Simulation summary

| formula | space group | case | theory | remark | formation energy [eV per atom] | measured |
|---|---|---|---|---|---|---|
| Cu2 Ni2 O3 | Fddd | - | PBE+U | - | -0.82 | - |
| B1 sodium chloride | - | - | MACE-MPA-0 (machine-learned potential) | - | -1.91 | formation enthalpy -411 kJ/mol (298 K, bomb calorimetry) |
| Nb2 O8 Ti1 V1 | Pmmm | - | r²SCAN | - | -2.97 | - |
| ordered TlBr0.5I0.5 | P4/mmm | - | PBE | - | -0.81 | - |
| Al1 As3 In2 Sb1 Tl1 | Cm | - | MACE-MPA-0 (machine-learned potential) | - | -0.15 | - |
| Ge9 Si5 | R3m | - | RPBE | doubtful: it includes the strain energy of another functional's geometry | 0.04 | - |
| Cd1 F6 Pb1 Rb2 | P4/mmm | - | AM05 | - | -2.47 | - |
| PtTe2 | P-3m1 | - | revTPSS | doubtful: it includes the strain energy of another functional's geometry | -0.35 | formation enthalpy -81 kJ/mol, or -0.28 eV/atom (powder, 298.15 K, calorimetry) |
| Pt1 S1 Se3 Sn1 | P3m1 | - | r2SCAN+rVV10 | doubtful: it includes the strain energy of another functional's geometry | -0.47 | - |
| Cr3 O8 W1 | Cmmm | - | PBEsol | - | -2.09 | - |
| silver diphosphide | P21/c | - | PET-OMAD-S (machine-learned potential) | - | -0.03 | formation enthalpy -43.3 kJ/mol (298.15 K) |
| O6 Si2 Ti1 | C222 | - | WC | doubtful: it includes the strain energy of another functional's geometry | -2.83 | - |
| ZrPtS4 | P2/m | - | rev-vdW-DF2 | doubtful: it includes the strain energy of another functional's geometry | -1.04 | - |
| Zr2SnTiO8 | I-42m | - | r²SCAN | - | -3.08 | - |
| Fe1 O2 Sr1 | P4/mmm | ferromagnetic configuration | LDA | - | -2.29 | - |
| Al1 B3 In2 P6 | P-6 | - | rev-vdW-DF2 | - | 0.21 | - |
| Al2 Nb1 O8 Ta1 | Pnc2 | - | r²SCAN | - | -3.19 | - |
| Al1 P2 Sc1 | P3m1 | - | PET-OMat-S (machine-learned potential) | - | -0.74 | - |
| Pt1 S4 Sn1 | P2/m | - | MACE-MPA-0 (machine-learned potential) | doubtful: it includes the strain energy of another functional's geometry | -0.34 | - |
| ordered ZnSe0.5Te0.5 | P3m1 | - | PBEsol | - | -0.40 | - |
| Mg1 Pb1 S1 Se1 | R3m | - | WC | - | -0.82 | - |
| Ge2 Pb1 Si1 | P-4m2 | - | PET-OMat-S (machine-learned potential) | - | 0.22 | - |
| Se4 Sn3 Te2 | P-3m1 | - | rev-vdW-DF2 | - | -0.25 | - |
| Ta2V3Mo3 | Pmm2 | - | PET-OMat-S (machine-learned potential) | - | -0.06 | - |
| Cd2 Fe9 Sm1 | P4/mbm | - | PBE | - | 0.10 | - |
| Al4 N3 P1 | Pm | - | PET-MAD-S 1.6 (machine-learned potential) | - | -1.16 | - |
| ordered CdS0.8Se0.2 | R3m | - | PET-OMat-S (machine-learned potential) | - | -0.64 | - |
| zinc-blende gallium arsenide | F-43m | - | PBEsol | - | -0.31 | formation enthalpy -71 kJ/mol (298 K) |
| Li1 Rb1 Se1 | F-43m | - | r²SCAN | - | -1.04 | - |
| Al2 Cu3 S6 | R3 | - | r²SCAN | - | -0.69 | - |
| ordered Hf0.25Zr0.75S2 | P-42m | - | PBE | - | -1.34 | - |
| As2 Bi1 Ga2 In1 | P3m1 | - | PBEsol+D3(BJ) | - | -0.02 | - |